First-principles data

## rhombohedral In1 O3 Sc1 in No. 161, under 12 GPa
DFT-PBEsol results
remark: without LO-TO splitting
top optical phonon: 679 cm-1

## cubic TiF₃
DFT-PBE results
density of states within about 0.4 eV of the Fermi level: 0.506 states/eV per atom
spin polarisation near the Fermi level: 96.30 %
largest spin moment on one atom: 0.909 μB

## tetragonal Ca1 Mg1 Se8 Te2 in No. 82, under 8 GPa
DFT-PBEsol results
density of states within about 0.4 eV of the Fermi level: 0.401 states/eV per atom

## Al4P3As in Cm, -3.6% uniaxial strain along [010], other dimensions held
revPBE results
hole mass (harmonic mean over directions): 0.334 m_e

## TlI, sheet, +3% biaxial strain in its plane
r2SCAN+rVV10 results
energy relative to the unstrained cell: 9.278 meV/atom
mean in-plane stress, positive in tension: 0.775 N/m

## B2 CoFe in No. 221
DFT-PBE results
net moment: 2.27 μB/atom
experiment: saturation moment per atom 2.35 μB (CsCl type (B2), atomically ordered)

## NiAs-type MoN in No. 194, biaxially strained by -0.75% in the (112̄0) plane
DFT-PBE results
density of states within about 0.2 eV of the Fermi level: 0.469 states/eV per atom
mean Fermi velocity: 6.878 10⁵ m/s
energy relative to the unstrained cell: 2.631 meV/atom
mean in-plane stress, positive in tension: -5.499 GPa

## chalcopyrite CuAlSe₂
DFT (LDA) results
volume: 20.7 Å³/atom
experiment: volume 21.54 Å³/atom (diffraction)

## Bi1 Cl1 Te1, atomically thin sheet, uniaxial ε = +1.6% along the shortest lattice translation
PBE+D3 results
lowest optical phonon at the zone centre (negative if imaginary): 93.85 cm⁻¹

## monoclinic Al1 In1 S3 in No. 8
SevenNet-l3i5+D3(BJ) (machine-learned potential) results
energy of formation: -0.89 eV/atom

## cubic spinel CuCr₂O₄, biaxially strained by -0.75% in the (111) plane
DFT-PBE results
calculated band gap: 0.00 eV

## Rb4SnS4 in P-43m
PET-MAD-S 1.6 (machine-learned potential) results
longitudinal speed of sound in a polycrystal: 3.194 km/s
transverse speed of sound in a polycrystal: 1.896 km/s
elastic Debye temperature: 192.9 K

## tetragonal Cu1 Ni1 in No. 141, biaxially strained by +2.25% in the (001) plane
DFT-PBE results
density of states at the Fermi level: 1.074 states/eV per atom
mean Fermi velocity: 1.894 10⁵ m/s
energy relative to the unstrained cell: 4.137 meV/atom

## rhombohedral Cd2 Ge1 O6 Ti1 in No. 146
DFT-PBE results
energy of formation: -1.84 eV/atom

## trigonal Ga1 Ge2 Sb1 Te5 in No. 156, +1.5% biaxial (0001) strain at constant perpendicular cell length
LDA+SOC results
density of states within about 0.2 eV of the Fermi level: 0.327 states/eV per atom

## cubic Ca1 O6 Sr1 Ti2 in No. 225
DFT-PBEsol results
lattice constant a: 7.737 Å
density: 4.581 g/cm³
mean distance to the nearest neighbour: 2.094 Å

## orthorhombic As1 Ga1 P1 Tl1 in No. 25
AM05 results
energy of formation: -0.06 eV/atom

## hexagonal Co6 Ge5 Si1 Ti1 in No. 183, uniaxial strain ε = +1.5% along [0001]
SevenNet-l3i5 (machine-learned potential) results
energy relative to the unstrained cell: 2.573 meV/atom
uniaxial stress, positive in tension: 4.253 GPa

## Hf4ZrSe10, sheet, +4.8% biaxial strain in its plane
PET-OMAD-S (machine-learned potential) results
energy relative to the unstrained cell: 37.51 meV/atom
mean in-plane stress, positive in tension: 2.919 N/m

## rhombohedral I6 Zn1 Zr1 in No. 146, [112̄0]–[11̄00] shear strain: +1.5%
DFT (LDA) results
hole mass (harmonic mean over directions): 0.497 m_e
energy relative to the unstrained cell: 0.282 meV/atom
shear stress: 0.178 GPa

## rhombohedral Cr3 O7 P1 in No. 160
PET-OMat-S (machine-learned potential) results
volume: 12.0 Å³/atom

## orthorhombic Al1 B3 N3 P1 in No. 25, under 4.5 GPa
PBE+D3(BJ) results
mean electron mass: 0.35 m_e

## monoclinic Ge1 Si2 in No. 8
DFT-PBEsol results
volume: 20.8 Å³/atom

## tetragonal Ge3 Si2 Sn1 in No. 119, biaxially strained by -1.5% in the (001) plane
PET-OMat-S (machine-learned potential) results
lowest optical phonon at the zone centre (negative if imaginary): 61.43 cm⁻¹

## orthorhombic Al1 O6 Tl1 Zr2 in No. 38
SevenNet-0 (machine-learned potential) results
bulk modulus: 46 GPa

## Tl3AsSe3 in R3m
DFT-PBE results
mean electron mass: 0.33 m_e

## monoclinic Ga6 Ti1 W1 in No. 12
DFT-PBEsol results
remark: doubtful: it includes the strain energy of another functional's geometry
energy of formation: -0.21 eV/atom

## orthorhombic Co1 Hf1 Ni1 Si2 in No. 66
MACE-MPA-0 (machine-learned potential) results
shear modulus (Hill average): 86.79 GPa
Young's modulus (Hill average): 223.0 GPa

## hexagonal Br1 Mn1 N1 in No. 187, under 1 GPa
DFT (LDA) results
remark: not the ground state
net moment: 1.33 μB/atom

## WMoSe2Te2 in P3m1, +1.5% biaxial strain in the (0001) plane
DFT (LDA) results
mean electron mass: 0.50 m_e

## tetragonal In1 N4 Sc1 Y2 in No. 119
DFT-PBEsol results
elastic constant C13: 111.9 GPa
elastic constant C33: 324.0 GPa
elastic constant C44: 103.0 GPa
Poisson's ratio (Hill average): 0.247
longitudinal speed of sound in a polycrystal: 7.209 km/s
transverse speed of sound in a polycrystal: 4.180 km/s

## tetragonal Co6 Nb1 Ti1 in No. 123, uniaxial strain ε = +1% along [001]
DFT-PBEsol results
density of states within about 0.2 eV of the Fermi level: 1.113 states/eV per atom
energy relative to the unstrained cell: 0.699 meV/atom
uniaxial stress, positive in tension: 2.215 GPa